{"formula": "cadmium chloride (CdCl₂)", "sg": "R3̄m, No. 166", "case": "atomically thin sheet, 2 layers thick", "xc": "HSE06@PBE", "E_vac − E_VBM [eV]": 8.91}
{"formula": "W₄MoN₅", "sg": "P6̄m2, No. 187", "case": "neutral V_N (site 3 of 3), 40-atom supercell", "xc": "GGA-PBEsol", "DOS near EF (about ±0.4 eV) [states/eV per atom]": 0.477}
{"formula": "W₂MoSi₆ (110)", "sg": "I4/mmm, No. 139", "case": "6.8 Å thin film", "xc": "optB88-vdW", "computed E_gap [eV]": 0.00}
{"formula": "YScAl₂N₄", "sg": "P1, No. 1", "xc": "MACE-MPA-0 (machine-learned potential)", "K0 [GPa]": 116}
{"formula": "Fe₂CoPt (010)", "sg": "Immm, No. 71", "case": "8.5 Å thin film", "xc": "PET-OMat-S (machine-learned potential)", "surface energy σ [J m⁻²]": 1.89}
{"formula": "bcc indium (111)", "case": "8.8 Å thin film", "xc": "GGA-PBE", "remark": "doubtful", "DOS near EF (about ±0.2 eV) [states/eV per atom]": 0.427}
{"formula": "Fe₂CoPd", "sg": "P4/mmm, No. 123", "xc": "EAM (force field)", "K0 [GPa]": 159}
{"formula": "ScInN₂ (110)", "sg": "P4/mmm, No. 123", "case": "9.1 Å thin film", "xc": "HSE06", "computed E_gap [eV]": 0.96}
{"formula": "Pt₃NiSiGe₃", "sg": "Pm, No. 6", "xc": "r2SCAN+rVV10", "formation energy from the elements [eV atom⁻¹]": -0.48}
{"formula": "AlInO3", "sg": "C2/m", "xc": "GGA-PBE", "average bond length from In to its 4 closest atoms [Å]": 2.171, "average bond length from Al to its 4 closest atoms [Å]": 1.802}
{"formula": "Ge₃Si₃N₈", "sg": "P6̄, No. 174", "case": "Sb_Si, 1/6 substitution", "xc": "LDA", "remark": "doubtful: it includes the strain energy of another functional's geometry", "substitution energy E_sub [eV]": 6.23}
{"formula": "MnAu₂ (001)", "sg": "I4/mmm, No. 139", "case": "8.7 Å thin film", "xc": "GGA-PBEsol", "vacuum work function [eV]": 4.92}
{"formula": "TiVO₄", "sg": "Pmn2₁, No. 31", "case": "Cl_O (next to 1 Ti and 2 V), Cl doping level: 6.25%", "xc": "LDA", "a-axis length [Å]": 2.856, "lattice parameter b [Å]": 9.279, "cell length c [Å]": 4.659, "doped-site bond distance d_avg, averaged over the 3 nearest neighbours [Å]": 2.330, "relative change in volume per atom [%]": 4.936}
{"formula": "BiSbSe₂Te", "case": "neutral Se_Te (next to 2 Bi and 4 Sb) in a sheet, 20-atom supercell", "xc": "LDA", "computed largest spacing between adjacent energy levels near the Fermi level [eV]": 0.536, "computed electronic gap between occupied and empty levels [eV]": 0.536}
{"formula": "NbMoN₂ (112̄0)", "sg": "P6̄m2, No. 187", "case": "5.8 Å thin film", "xc": "GGA-PBEsol", "surface energy σ [J m⁻²]": 2.55}
{"formula": "B₂TaNbO₈", "sg": "I4̄m2, No. 119", "case": "neutral Ta_Nb, pure-element reservoirs, 48-atom supercell", "xc": "GGA-PBE", "energy of formation [eV]": -0.64}
{"formula": "TiSiO4", "sg": "Imm2", "case": "(110) surface, 4.9 Å film", "xc": "HSE06", "E_vac − E_VBM [eV]": 7.03}
{"formula": "Ge₂Si₃", "sg": "Cm, No. 8", "case": "Ga_Si (site 3 of 6), 1/18 substitution", "xc": "revPBE", "computed largest spacing between adjacent energy levels near the Fermi level [eV]": 0.617, "computed electronic gap between occupied and empty levels [eV]": 0.000}
{"formula": "TiTaN₂ (101̄0)", "sg": "P3̄m1, No. 164", "case": "10.2 Å thin film", "xc": "r2SCAN+SOC", "vacuum work function [eV]": 4.13}
{"formula": "monoclinic cobalt monogermanide (100)", "sg": "C2/m, No. 12", "case": "17.1 Å thin film", "xc": "GGA-PBEsol", "surface energy σ [J m⁻²]": 2.05}
{"formula": "strontium hafnate (SrHfO₃)", "sg": "Pnma, No. 62", "case": "(100) surface, 11.6 Å thin film", "xc": "vdW-DF-C09", "E_vac − E_VBM [eV]": 5.61}
{"formula": "Ba₃SrSn₄O₁₂", "sg": "Im3̄m, No. 229", "xc": "GGA-PBE", "atomic volume [Å^3/atom]": 14.8}
{"formula": "YSc₂In₂N₅", "sg": "C2/m, No. 12", "case": "neutral Sc_In, pure-element reservoirs, 30-atom supercell", "xc": "r²SCAN", "energy of formation [eV]": -4.40}
{"formula": "SiGe₃O₈", "sg": "C2, No. 5", "xc": "GGA-PBE", "crystal density [g/cc]": 3.333, "mean nearest-neighbor separation [Å]": 1.710, "a-axis length [Å]": 7.197, "lattice parameter b [Å]": 7.189, "cell length c [Å]": 7.201, "conventional unit cell angle β [°]": 90.09}
{"formula": "In₃PAsSb (100)", "sg": "Imm2, No. 44", "case": "8.9 Å thin film", "xc": "GGA-PBE", "E_vac − E_VBM [eV]": 4.69}
{"formula": "LaPdGa₃", "sg": "I4̄m2, No. 119", "xc": "LDA", "DOS near EF (about ±0.2 eV) [states/eV per atom]": 0.415}
{"formula": "Ti₂HfCN₂", "sg": "C2, No. 5", "xc": "r²SCAN", "a-axis length [Å]": 5.351, "lattice parameter b [Å]": 9.319, "cell length c [Å]": 3.103, "crystal density [g/cc]": 8.278, "mean nearest-neighbor separation [Å]": 2.147, "average bond length from Hf to its 6 closest atoms [Å]": 2.216}
{"formula": "zinc-blende AlP", "sg": "F-43m", "xc": "PBEsol+D3(BJ)", "static k value": 10.4, "observed": "static permittivity = 9.8 (compilation)"}
{"formula": "Sr₂CuO₄", "sg": "I4/mmm, No. 139", "xc": "r²SCAN", "formation energy from the elements [eV atom⁻¹]": -2.05}
{"formula": "AuInSe₂ (112̄0)", "sg": "R3m, No. 160", "case": "8.6 Å thin film", "xc": "GGA-PBEsol", "mean nearest-neighbor separation [Å]": 2.522, "height difference between the highest and lowest nuclei in the film [Å]": 7.608, "shortest interatomic distance [Å]": 2.439}
{"formula": "CdZn2O3", "sg": "P3m1", "case": "(11-20) surface, 10.1 Å film", "xc": "PBEsol+D3", "electron affinity (EA) [eV]": 4.86}
{"formula": "In₂Al₃P₃As₂", "sg": "R3m, No. 160", "xc": "GGA-PBEsol", "formation energy from the elements [eV atom⁻¹]": -0.37}